Computed values

β-MnO2 in P42/mnm, double counting: following, kelvin: 600 by PBEsol+DMFT at 600 K, paramagnetic → paramagnetic bandgap E_g calculated with DMFT 1.6 eV, maximum persistent local magnetic moment along one axis in the paramagnetic state (DMFT) 2.9 Bohr magnetons, largest DMFT instantaneous local moment m_inst along the spin quantisation axis 3.11 Bohr magnetons [observed: MnO2 (P42/mnm): band gap = 0.26 eV (powder)]
RbBeAuS₂ in Cccm, orthorhombic by HSEsol → calculated direct gap E_g^dir 1.88 eV, calculated electronic band gap E_g with SOC included 1.65 eV, mass per unit volume 5.28 g/cm^3, decomposition energy ΔE_d (compound minus competing phases) 30 meV/atom
P₂NH₃I₄ in P1, triclinic by r2SCAN+D4 → mass per unit volume 3.56 g/cm^3
Mn₂CoRhP₂ in P2₁/m, monoclinic by PBE → maximum on-site magnetic moment 2.91 Bohr magnetons, saturation magnetisation μ_0M_s 0.96 T, magnitude of the spin polarization at the Fermi level 29 %, energy by which FM order is favored over the best competing order 114 meV per magnetic atom